Computed values

Within DFT-r2SCAN, AlB2-type TaB2 (P6/mmm) is found to have a density of 12.26 g/cm^3, a mean nearest-neighbour (NN) spacing of 2.002 Å, a unit cell dimension a of 3.092 Å, a unit-cell edge length c of 3.313 Å and a mean distance between the tantalum site and the 12 closest atoms of 2.435 Å. As measured, it has a density of 12.54 g/cm³ and a = 3.088 Å (AlB2 type, X-ray diffraction). Within DFT-HSE06, Ba4Pd (Pm-3m) (using the Ba4Ni cell parameters) is found to have a density of electronic states g(E) within roughly 0.2 eV on either side of the Fermi level of 0.728 states/eV per atom, a Hill shear modulus of 8.83 GPa, a VRH-averaged elastic modulus E of 22.48 GPa, an elastic tensor component C11 of 28.36 GPa, an elastic tensor component C12 of 10.56 GPa and an elastic tensor component C44 of 8.78 GPa. Within r²SCAN+D3(BJ), C6H8P2O4S (P2_1/m) is found to have an E_form of -0.33 eV per atom. Pb2SeBr2 (R-3m) (uniaxially strained by -3.6% along [1-100], zero transverse strain) was studied in r²SCAN+rVV10, where its electron band mass equals 0.27 m_0. Within DFT-r2SCAN, RbKMoCl4Br2 (C2) (+1.2% uniaxial strain along [001]) is found to have a unit cell dimension a of 10.02 Å, a b-axis lattice constant of 9.920 Å, a unit-cell edge length c of 7.301 Å, a density of 3.246 g/cm^3, a mean nearest-neighbour (NN) spacing of 2.671 Å and a shortest center-to-vertex distance in the Rb coordination polyhedron of 3.509 Å. Within rVV10, CTe2 (P42/mnm) (at 3 GPa) is found to have a volume of 28.9 Å³/atom. HfVF6 (I4/mmm) was studied in DFT-r2SCAN, where its E_form equals -3.74 eV per atom. Within PET-MAD-S 1.6 (machine-learned potential), Sr2TaNO3 (Immm) (at 2 GPa) is found to have a volume of 14.5 Å³/atom. Within DFT-HSE06, Ru3Ni3GeSi5 (P4mm) is found to have a volume of 12.4 Å³/atom. Within HSE06+D3(BJ), C13H12N2O2 (P-1) (under 1 GPa) (remark: doubtful: the cell isn't fully relaxed) is found to have a volume of 8.7 Å³/atom. In experiments on C13H12N2O2 (P-1) at ambient pressure, the volume is 10.06 Å³/atom (298 K, diffraction). Within SevenNet-0 (machine-learned potential), Ca2MgNi4Ga3 (P-4m2) is found to have an elastic tensor component C44 of 20.75 GPa, a Poisson's ratio (Voigt–Reuss–Hill average) of 0.402, an isotropic aggregate VP of 4.282 km s⁻¹, a S-wave velocity of the polycrystalline material of 1.733 km s⁻¹ and a Debye temperature from elastic wave velocities of 226.4 K. Within PET-OMAD-S (machine-learned potential), ordered Sc0.75In0.125Ga0.125N (C2) is found to have a volume of 11.1 Å³/atom.